DFT results

| crystal | space group | system | method | remark | result | measured |
|---|---|---|---|---|---|---|
| CuSbPCl | P3m1 | freestanding sheet, 2 layers thick | PBEsol+D3 | doubtful | WF 6.32 eV | - |
| GaAlN2 | P3m1 | - | AM05 | - | calculated largest energy gap near the Fermi level 2.764 eV; calculated ε(lowest unoccupied) − ε(highest occupied) 2.764 eV | - |
| Ru$_2$WZr$_3$Si$_3$ | Amm2 | - | PET-OMat-S (machine-learned potential) | without LO-TO splitting | highest optical phonon frequency at Γ 395 cm⁻¹ | - |
| TiSiC$_2$ | R3m | P-on-C substitution (next to 3 Si and 1 Ti), 3.85% P-doped | r2SCAN | - | a 3.204 Å; lattice parameter c 16.16 Å; average nearest-neighbor distance at the 4-coordinate dopant site 2.273 Å; change in average atomic volume 2.132 % | - |
| SnSiO$_4$ | P2 | - | r2SCAN | doubtful: it relaxed to a cell whose proportions differ from the given one's by over 8% | volume 13.9 Å3/atom | - |
| TiNbRu4Al2 | R-3m | neutral B interstitial, 32-atom cell, from the pure elements | PBE | - | energy of formation 1.05 eV | - |
| NbTaPdS$_6$ | Cm | neutral S vacancy defect (site 2 of 6), 27-site supercell | PBE+D3(BJ) | - | mean radial displacement of the defect's first coordination shell (positive outward) 0.098 Å; maximum displacement of a host atom from its unrelaxed position 0.197 Å | - |
| SbAs$_4$P$_3$ | R3m | - | PBEsol | - | DOS near E$_F$ (about ±0.4 eV) 0.190 states/eV per atom; energy of mixing ΔE$_{mix}$ (reference states: AsP and SbAs, both in space group R3m) 68.04 meV atom⁻¹ | - |
| Sn$_2$Na | C2/m | neutral interstitial Na, 24-site supercell | r2SCAN+SOC | - | DOS near E$_F$ (about ±0.4 eV) 0.188 states/eV per atom | - |
| CuPt-ordered GaInSb$_2$ (11-20) surface | - | film 4.5 angstroms in thickness | PBE | - | E$_{surf}$ 0.30 J/m^2 | - |
| rock-salt HfN | Fm-3m | neutral N vacancy defect, 32-site supercell, μ_N at the N-rich limit | PW91 | doubtful: it includes the strain energy of another functional's geometry | energy of formation 3.16 eV | - |
| ZnMgTe$_2$ | R3m | - | PBEsol | - | a 4.399 Å; lattice parameter c 21.82 Å; mass per unit volume 4.699 g/cm^3; avg. NN distance r$_{NN}$ 2.666 Å; closest atom–atom distance 2.626 Å | - |
| wurtzite GaSb | P63mc | (10-10) surface, 7.5 Å film | HSE06@PBE | - | calculated direct band gap 1.216 eV | GaSb (P63mc): band gap 0.84 eV (nanostructure, monochromated valence EELS onset) |
| Ba2YTaO6 | Fm-3m | - | MACE-MPA-0 (machine-learned potential) | - | volume 15.6 Å3/atom | - |
| VNbTaN$_3$ | P3m1 | Hf-on-Ta substitution, 1-in-4 replacement | revTPSS | doubtful | DOS near E$_F$ (about ±0.4 eV) 0.225 states/eV per atom | - |
| PdMg | - | slab model of the (110) surface, ~9 Å thick, outermost Mg replaced by Al | PBE | doubtful | DOS near E$_F$ (about ±0.2 eV) 0.476 states/eV per atom | - |
| Mo2SSeTe2 | P3m1 | - | HSE06 | - | calculated largest energy gap near the Fermi level 0.318 eV; calculated ε(lowest unoccupied) − ε(highest occupied) 0.318 eV | - |
| MoW (001) surface | Imma | film 4.4 angstroms in thickness | PBE | - | DOS near E$_F$ (about ±0.2 eV) 0.833 states/eV per atom | - |
| Ba5SrO6 | C2/m | neutral O vacancy (next to 4 Ba and 2 Sr), 24-atom cell | PBEsol | doubtful: the moment doesn't fit the electron count, so bands are partly filled on this k-mesh | net magnetic moment of the simulation cell (spin only) 1.008 μ_B; highest spin moment of any atom 0.039 μ_B | - |
| beta-Ge$_3$N$_4$ (0001) surface | P6$_3$/m | film 6.2 angstroms in thickness | HSE06@PBE | - | valence band maximum below the vacuum level 7.07 eV | - |
| spinel Rh$_2$MgO$_4$ | - | neutral Rh vacancy defect, 28-site supercell | PBEsol | doubtful: the moment doesn't fit the electron count, so bands are partly filled on this k-mesh | net magnetic moment of the simulation cell (spin only) 0.851 μ_B; highest spin moment of any atom 0.149 μ_B | - |
| wurtzite AlSb (10-10) surface | - | film 15.1 angstroms in thickness | SCAN | - | valence band maximum below the vacuum level 5.01 eV | AlSb (phase not stated): ionisation energy 5.22 eV (photothreshold) |
| NbTaTe$_8$ | P422 | neutral Nb vacancy defect, 40-atom supercell, referenced to the pure elements | r2SCAN | doubtful: it includes the strain energy of another functional's geometry | energy of formation 2.06 eV | - |
| tetragonal KHF$_2$ (100) surface | - | film 5.5 angstroms in thickness | PBE | - | valence band maximum below the vacuum level 8.26 eV | - |
| ThCr2Si2-type Ru$_2$BaAs$_2$ | - | neutral Ba vacancy defect, 25-site supercell | PBE | - | DOS near E$_F$ (about ±0.4 eV) 0.472 states/eV per atom | - |
| IrRu (110) surface | P4/mmm | film 3.8 angstroms in thickness | WC | - | DOS near E$_F$ (about ±0.2 eV) 1.885 states/eV per atom | - |
| Pt2AgCu3 | Amm2 | - | EAM (force field) | without LO-TO splitting | highest optical phonon frequency at Γ 232 cm⁻¹ | - |
| rock-salt ZrN | Fm-3m | - | PBEsol | - | bulk modulus B$_0$ 270 GPa | bulk modulus 248 GPa |
| NbTaO$_5$ | Pmn2$_1$ | N-on-O substitution (next to 2 Nb and 1 Ta), 1-in-20 replacement | MACE-MPA-0+D3(BJ) (machine-learned potential) | - | substitution energy E$_{sub}$ 4.13 eV | - |
| zinc-blende GaN | - | Sn-on-N substitution, 1-in-27 replacement | PBE | doubtful: the moment doesn't fit the electron count, so bands are partly filled on this k-mesh | net magnetic moment of the simulation cell (spin only) 0.852 μ_B; highest spin moment of any atom 0.233 μ_B | - |
| InAl$_3$As$_4$ | P-43m | - | PW91 | - | volume 24.8 Å3/atom | - |
| Li6TeO6 | R-3 | (10-11) surface, 10.0 Å film | PBE | - | valence band maximum below the vacuum level 4.99 eV | - |